Computed values

iron niobium telluride FeNbTe4 [P2/m, monoclinic] | DFT-PBE | calculated energy gap 0.00 eV
yttrium scandium indium nitride Y2ScInN4 [C2/m, monoclinic], +2.4% [001] uniaxial strain | DFT-PBEsol | calculated energy gap 0.82 eV
Mg2Na4SeS3 [Fmm2, orthorhombic] | PBE0@PBE | calculated energy gap 4.31 eV
Zr2SeTe3 [Pm, monoclinic] | SCAN | calculated energy gap 0.00 eV
indium gallium oxide InGaO3 [P6_3/mmc, hexagonal], under biaxial strain of +1.6% in the (0001) plane, other dimensions fixed | DFT-PBE | calculated energy gap 1.05 eV [measured: unstrained InGaO3 (β-Ga2O3 type, C2/m): band gap 3.3 eV (approximate)]
marcasite-type FeSe2, under biaxial strain of +2% in the (010) plane | WC | calculated energy gap 0.24 eV [measured: unstrained FeSe2 (Pnnm): band gap 0.9 eV]
Ca3Zn6As3BiP2 [P31m, trigonal], +1.6% [11-20] uniaxial strain | DFT-PBEsol | calculated energy gap 0.26 eV
Mg2GeSiN4 [Pc, monoclinic], +2.25% [100] uniaxial strain | DFT (r2SCAN) | calculated energy gap 4.16 eV
GeSi3O8 [R3m, rhombohedral] | PBE+D3 | calculated energy gap 4.40 eV
wurtzite GaP [P6_3mc, hexagonal] | GW (G₀W₀@PBE) | calculated energy gap 2.13 eV [measured: GaP (P63mc): band gap 2.19 eV (nanostructure, film, 10 K, photoluminescence excitation)]
KPb2PI2 [P-6m2], at 2 GPa | DFT (r2SCAN) | calculated energy gap 0.17 eV
strontium aluminum titanium oxide SrAl2TiO6 [Imm2, orthorhombic] | PBE+U | calculated energy gap 2.69 eV
platinum antimonide PtSb4 [Ccce, orthorhombic], with the lattice vectors of PtPb4 | DFT-PBEsol | calculated energy gap 0.00 eV
intermetallic TaRuCoAl [P4mm, tetragonal], under biaxial strain of +1.5% in the (001) plane | DFT-PBEsol | calculated energy gap 0.00 eV
Sn3SiO8 [Cmmm, orthorhombic] | hybrid DFT (HSE06) | calculated energy gap 2.84 eV
GeSiO4 [P-6m2] | HSE06@PBE | calculated energy gap 6.23 eV
trigonal Se [P3221], -1.5% uniaxial strain along [11-20] | DFT (LDA) | calculated energy gap 0.31 eV [measured: unstrained Se (P3121): band gap 1.74 eV]
cubic SnK2Br6 [Fm-3m, cubic] | PBE0@PBE | calculated energy gap 2.99 eV
Fe3GeS4O [P-6m2, hexagonal] | DFT-PBE | calculated energy gap 0.00 eV
B1 AgCl, with the lattice vectors of AgBr | PBE+D4 | calculated energy gap 0.94 eV [measured: unstrained AgCl (rock-salt, Fm-3m): band gap 3.2 eV (300 K, indirect)]
MoW2S3Se3 [Cm, monoclinic], under biaxial strain of -0.75% in the (001) plane | GLLB-SC | calculated energy gap 1.30 eV
cadmium zinc oxide Cd3ZnO4 [P-1, triclinic], ordered, space group C2/m | PBE0 | calculated energy gap 1.69 eV [measured: Cd3ZnO4 (alloy, Fm-3m): optical gap 2.8 eV]
Mo2SSeTe2 [P-6m2, hexagonal], ordered P-6m2 structure with 0% unlike-atom pairs | DFT (LDA) | calculated energy gap 0.00 eV
HgCd2S2Se [Cm, monoclinic] | HSE06@PBE | calculated energy gap 1.28 eV
Al4Te2SeS [P3m1, trigonal], -1% [1-100] uniaxial strain | HSE06@PBE | calculated energy gap 1.41 eV
titanium tantalum silicide Ti3TaSi4 [Pmmm, orthorhombic] | r2SCAN+rVV10 | calculated energy gap 0.00 eV
strontium zirconium lead oxide Sr2ZrPbO6 [P4/mmm, tetragonal], with the lattice vectors of Ba2ZrPbO6 | DFT (LDA) | calculated energy gap 1.31 eV
beta-Mg3As2 [P-3m1, trigonal], under biaxial strain of -2% in the (10-10) plane | GW (G₀W₀@PBE) | calculated energy gap 1.18 eV [measured: unstrained Mg3As2 (cubic, Ia-3): band gap 2.6 eV]
Bi2SeTe2, atomically thin sheet | SCAN | calculated energy gap 1.16 eV
hcp Tl, under biaxial strain of +0.5% in the (0001) plane | DFT-PBEsol | calculated energy gap 0.00 eV [measured: unstrained Tl (P63/mmc): band gap 0 eV (a metal, no gap)]
MgBrI [P3m1, trigonal], +1.6% strain along the [11-20] axis, no transverse cell relaxation | HSE06@PBE | calculated energy gap 4.15 eV
LiSbHf2O6 [I-42m] | DFT-PBE | calculated energy gap 1.84 eV